Formula	Space group	experiment	Method	Remark	Result
BeCoO2	I-42d	-	a study of an altermagnet's splitting in HSE06 (with r2SCAN's k-mesh correction)	from a coarse k-mesh	average altermagnetic spin splitting (HSE06) 0.012 eV
alpha-trisilicon tetranitride	P31c	optical gap 5.6 eV (powder, diffuse reflectance edge)	evGW0	-	computed Eg 7.20 eV
YMnFeO4	Imma	-	r2SCAN	-	calculated density 4.99 g cm⁻³; decomposition energy (negative if stable) 132 meV/atom; atomization energy per atom 5.78 eV/atom
Heusler Fe2CrSi	-	-	PBE	-	formation energy per atom -0.26 eV/atom
GeF3	Fm-3m	-	HSE06	-	average volume per atom 16.5 Å³/atom
AuTe2I	Pmma	-	r2SCAN	-	net spin moment 0.00 Bohr magnetons per atom
TlBaBr3	Pnma	-	HSE06	-	computed Eg 4.73 eV
Mn4BiSb3	Pmm2	-	r2SCAN	-	average volume per atom 22.3 Å³/atom
K2HfO3	P63/mcm	-	r2SCAN	-	net spin moment 0.00 Bohr magnetons per atom
hetaerolite (zinc manganese oxide)	-	volume 10.80 Å³/atom (diffraction)	r2SCAN	-	average volume per atom 10.8 Å³/atom
Sr2AlRuO6	Fm-3m	-	r2SCAN+rVV10	-	maximum magnetic moment on an individual atom 1.48 Bohr magnetons; net magnetization 0.00 T; FM stabilisation energy against the most favourable competing order -85 meV per magnetic atom
Sr2AcOsO6	P21/c	-	r2SCAN	-	average volume per atom 15.3 Å³/atom
HfI2Br2	P2/c	-	HSE06	-	computed Eg (direct) 3.35 eV
CrV2O7	C2	-	r2SCAN+U	-	net spin moment 0.20 Bohr magnetons per atom
BaCaAu2Ge2	P-3m1	-	PET-OMat	-	isochoric thermal pressure coefficient γV (ML potential, 300 K) 2.41 MPa/K
LiAlSiI6Br2	P213	-	r2SCAN	-	formation energy per atom -0.83 eV/atom